Formula, Symmetry, Case, Functional, Remark, Result, expt.
GeO2 (germanium dioxide), "C2/m, no. 12", uniaxial strain ∥ [001]: +1%, rigid-ion Morse (force field), -, volume 24.0 A^3/atom, unstrained GeO2 (P42/mnm): volume = 9.26 Å³/atom (diffraction)
cubic cesium lead chloride, -, +0.5% (001) biaxial strain, CHGNet 0.3.0 (machine-learned potential), -, strain energy Es 0.288 meV atom⁻¹; average in-plane stress (tensile positive) 0.241 GPa, -
zinc platinum fluoride ZnPtF6, "R-3, no. 148", -, HISS, -, electron effective mass 2.05 m₀, -
Fe5Co4Pt intermetallic, "P4/mmm, no. 123", -, EAM (force field), doubtful: it relaxed to a cell whose proportions differ from the given one's by over 8%; without LO-TO splitting, ω_max(Γ) 289 cm-1, -